First-principles data

compound	space group	system	method	remark	result	experiment
L12 CrPd<sub>3</sub>	-	[001] axis strained uniaxially by -1%	PBEsol+DMFT	-	computed band gap 0.00 eV	-
Sc<sub>2</sub>CuAgSe<sub>4</sub>	Cm	pressure: 3 GPa	r2SCAN meta-GGA	-	a-axis lattice constant 14.55 Å; b 3.890 Å; c 6.673 Å; crystal density 5.654 g/cc; mean nearest-neighbour distance 2.532 Å; shortest Se–neighbor distance in the first coordination shell 2.439 Å	-
RuZn<sub>3</sub>	Pmmm	-	DFT-LDA	-	computed band gap 0.00 eV	-
InAl<sub>5</sub>As<sub>6</sub>	C222	-	HSE06 hybrid DFT	-	lowest optical-branch frequency at the BZ center (negative for an imaginary mode) 72.86 1/cm	-
Ta<sub>2</sub>Nb<sub>3</sub>	Fmmm	-	HSE06 hybrid DFT	-	electronic density of states near the Fermi level (within about 0.2 eV) 1.180 states/eV per atom	-
SnIn2Te4	R-3m	-	rVV10	without LO-TO splitting	highest phonon wavenumber at q = 0 (without LO–TO splitting) 137 1/cm	-
PtPbBiO<sub>6</sub>	P312	(0001) plane strained biaxially by +1.2%	vdW-DF3-opt2	-	computed band gap 0.00 eV	-
LuCo<sub>2</sub>Ge<sub>2</sub>	I4/mmm	[001] axis strained uniaxially by -1.5%	MACE-MPA-0 (machine-learned potential)	-	V/N 15.5 Å3/atom	-
ZrTiNb2Si2	P4mm	-	r2SCAN meta-GGA	-	crystal density 6.067 g/cc; mean nearest-neighbour distance 2.694 Å; a-axis lattice constant 3.774 Å; c 7.321 Å; mean distance between the niobium site and the 8 closest atoms 2.695 Å	-
NaBiHf<sub>2</sub>O<sub>6</sub>	Imm2	-	MS2	doubtful: it includes the strain energy of another functional's geometry	formation energy per atom -2.80 eV per atom	-
LuScO2BrCl	Pmm2	-	r2SCAN meta-GGA	doubtful	conduction-band effective mass 2.48 m_e	-
vacancy-ordered double perovskite rubidium hexabromoplatinate	-	-	SOGGA11	-	computed band gap 1.70 eV	-
α-silver aluminate	-	pressure: 6 GPa	DFT-LDA	-	computed band gap 1.70 eV	AgAlO2 (3-layer polytype, R-3m) at ambient pressure: band gap = 3.2 eV (powder, diffuse reflectance)
SrCaCu<sub>2</sub>Ga<sub>2</sub>	P-3m1	-	HSE06 hybrid DFT	-	computed band gap 0.00 eV	-
Mg<sub>3</sub>RuGa<sub>3</sub>Ge<sub>2</sub>	P-62m	-	GGA-PBEsol	-	lowest optical-branch frequency at the BZ center (negative for an imaginary mode) 95.28 1/cm	-
weberite-type La<sub>3</sub>TaO<sub>7</sub>	Cmcm	[010] axis strained uniaxially by -3%	GGA-PBEsol	-	lowest optical-branch frequency at the BZ center (negative for an imaginary mode) 55.95 1/cm; average electronic part of the relative permittivity 4.968; long-wavelength refractive index n<sub>∞</sub> averaged over polarisation directions 2.229	-